According to GW (G0W0 from LDA), antifluorite disodium telluride has a theoretical band gap of 3.34 eV. According to DFT (PBEsol), rock-salt strontium monosulfide (+1.5% biaxial strain parallel to (001)) has a volume of 27.3 Å³/atom. In the lab, unstrained SrS (Fm-3m) shows a volume of 27.26 Å³/atom (diffraction).